formula  symmetry  case  method  remark  result  lab value
K3GdF6  P21/c  -  r2SCAN+rVV10  -  net moment 0.70 μB/atom  -
rock-salt RbI  Fm-3m  -  RPBE  -  volume 58.2 Å³/atom  volume = 49.21 Å³/atom (diffraction)
CsCl-type TiFe  -  -  BEEF-vdW  -  elastic constant C33 380 GPa; elastic constant C44 78.7 GPa; elastic constant C66 78.7 GPa  C44 = 74.9 GPa (B2 (CsCl type), ultrasonic resonance and velocity)
Sc5Pb3  P63/mcm  -  r2SCAN+rVV10  -  volume 24.0 Å³/atom  volume = 23.90 Å³/atom (diffraction)
trinickel boride  Pnma, #62  -  r2SCAN+D4  -  lattice constant a 5.125 Å; lattice constant b 6.539 Å; lattice constant c 4.324 Å  a = 5.222, b = 6.617, c = 4.392 Å (293 K, diffraction, on the paper's own axes)
alpha-dysprosium  -  -  SCAN  4f moments left out  spin moment of Dy 0.11 μB  ordered moment = 9.5 μB (hexagonal, for Dy, neutron diffraction)
NbI5  P-1  -  vdW-DF-cx  -  lattice constant a 6.956 Å; lattice constant b 7.530 Å; lattice constant c 10.219 Å; cell angle α 109.01 degrees; cell angle β 90.85 degrees; cell angle γ 116.39 degrees  a = 7.591, b = 10.322, c = 6.977 Å (X-ray diffraction, on the paper's own axes)
NaFeO2  Pna21  -  B3LYP  -  calculated least direct gap 4.56 eV  -
hexagonal lanthanum oxide  P-3m1, #164  -  revTPSS  -  volume 16.3 Å³/atom  La2O3 (Ia-3): volume = 18.62 Å³/atom (diffraction)
Co3Al2Si3O12 garnet  -  -  rVV10  -  lattice constant a 11.580 Å  a = 11.459 Å (diffraction)
wurtzite AlN  P63mc  -  HSE06+D3  -  highest phonon at Γ with LO-TO splitting 953 cm⁻¹  zone-centre LO phonon = 111 meV (E1)
samarium oxide  C2/m, #12  -  vdW-DF3-opt2  -  volume 14.9 Å³/atom  volume = 14.97 Å³/atom (diffraction)
Ba3Ho2P4S16  Pbcn, #60  -  PBE0  -  volume 25.4 Å³/atom  volume = 24.58 Å³/atom (293 K, diffraction)
rock salt strontium oxide  -  -  rev-vdW-DF2  -  calculated band gap 3.28 eV  band gap = 5.8 eV
wurtzite beryllium oxide  P6_3mc, #186  -  SCAN  -  volume 6.8 Å³/atom  volume = 6.90 Å³/atom (diffraction)
chalcopyrite CdSnP2  I-42d  on the r2SCAN+rVV10 structure  DD-RSH-CAM with spin-orbit coupling  -  calculated least direct gap 1.21 eV  band gap = 1.14 eV